Compound; Symmetry; Case; expt.; Theory; Remark; Result
trigonal Ti6O; P-31m; under biaxial strain of +2% in the (11-20) plane; -; WC; -; average DOS within approximately ±0.2 eV of the Fermi level 0.855 states/eV per atom
tetragonal BaZnGa2Ge; I-4m2; -; -; r²SCAN; -; intrinsic resistivity at 300 K 46 uOhm cm
AgBTeSe; I212121; -; -; r²SCAN; -; electron effective mass 0.22 mₑ
cubic NbRuAs; F-43m; in the NbRuSb lattice; -; HSE; -; theoretical band-gap energy 1.2 eV
cubic Rb2HgSe; Fm-3m; -; -; vdW-DF2; -; bulk modulus 19 GPa
monoclinic Mg3Al3Sb3SO2; Cm; -; -; AM05; doubtful: the cell's symmetry or starting geometry may have kept it from a lower structure; average DOS within approximately ±0.4 eV of the Fermi level 0.102 states/eV per atom
Cd3Zn2Te5; I-4m2; -; -; r²SCAN; -; "crystallographic density Dx 5.655 g/cc; mean NN distance 2.735 Å; unit cell dimension a 4.500 Å; c 32.08 Å; mean distance between the cadmium site and the 4 closest atoms 2.824 Å"
rhombohedral VMoF6; R-3; uniaxially strained by +2.25% along [11-20], zero transverse strain; -; HISS; -; net magnetic moment μ 0.6 μB/atom
L12 Pd3Sn; Pm-3m; -0.75% biaxial strain in the (111) plane; -; SG4; without LO-TO splitting; highest-frequency Γ mode without LO–TO splitting 217 cm⁻¹
monoclinic CdZn3Se3Te; Cm; -; -; r²SCAN; -; electron effective mass 0.12 mₑ
ZnSe; I4/m; -; ZnSe (F-43m): formation enthalpy = -160 kJ/mol (298 K, thermochemical tables); HSE; -; formation energy -0.8 eV/atom
monoclinic Cd2Hg4SeS5; Cm; -; -; AM05; doubtful: the gap is so narrow that the bands may be inverted; orientationally averaged effective hole mass (harmonic average) 0.117 mₑ
tetragonal BaLaCuS4; I4mm; -; -; GGA-PBEsol; -; formation energy -1.5 eV/atom
tetragonal Y3RhZn2; P4/mmm; -; -; r²SCAN; -; formation energy -0.6 eV/atom
RhCu7; Fm-3m; -; -; r²SCAN; -; wavenumber of the lowest-lying optical phonon at the Brillouin zone centre (negative if imaginary) 106.6 cm⁻¹
tetragonal ordered Hf0.5Zr0.5Zn; P4mm; -; -; PET-OMAD-S (machine-learned potential); -; formation energy -0.2 eV/atom
cubic Na2BiIO6; Fm-3m; -; -; r²SCAN; -; volume per atom 14 A^3/atom
cubic Hf6NiPt; Pm-3; -; -; GGA-PBEsol; without LO-TO splitting; highest-frequency Γ mode without LO–TO splitting 210 cm⁻¹
hexagonal LaCuO2; P6_3/mmc; -; -; TM; -; electron effective mass 0.83 mₑ
orthorhombic ZnHfO3; Amm2; -; -; r²SCAN; "doubtful: two programs disagree under PBEsol; without LO-TO splitting"; highest-frequency Γ mode without LO–TO splitting 793 cm⁻¹
lithium niobite (LiNbO2); -; -; -; sX-LDA; -; theoretical band-gap energy 2.1 eV
SrMg2Ti2O7; Imm2; at 8 GPa; -; GW (G0W0 from PBE); -; theoretical smallest valence-to-conduction band gap at the same k-point 4.644 eV
orthorhombic Cs2PdSe2; Immm; -; -; WC; -; formation energy -0.9 eV/atom
cubic HfScZn2; Fm-3m; in the HfTiZn2 lattice; -; WC; -; theoretical band-gap energy 0.0 eV
monoclinic K3RbAu2P2; Pm; -; -; SevenNet-l3i5 (machine-learned potential); -; bulk modulus 18 GPa
trigonal Ru3Rh2Ag; P3m1; -; -; PBEsol+DMFT; -; "largest persistent d-electron local moment in the paramagnet 0.217 μ_B; max. d-shell μ_inst 1.616 μ_B; effective mass enhancement 1.230"
InAlGa2As4; I-4; -; -; PBE0; -; theoretical band-gap energy 2.0 eV
cubic La6Ga2NO; Fm-3m; -; -; GGA-PBEsol; -; volume per atom 24 A^3/atom
Hf4TaW3Si4; I-42m; -; -; HSE; -; volume per atom 17 A^3/atom
Sr2ZnO2Br2; C2/m; +0.5% biaxial strain in the (100) plane; -; r2SCAN+D3(BJ)-ATM; -; theoretical band-gap energy 4.2 eV
tetragonal CaIr2SiSn; I4mm; -; -; HSE; without LO-TO splitting; highest-frequency Γ mode without LO–TO splitting 388 cm⁻¹
hexagonal IrGa; P6_3/mmc; -; -; HSE; -; theoretical band-gap energy 0.0 eV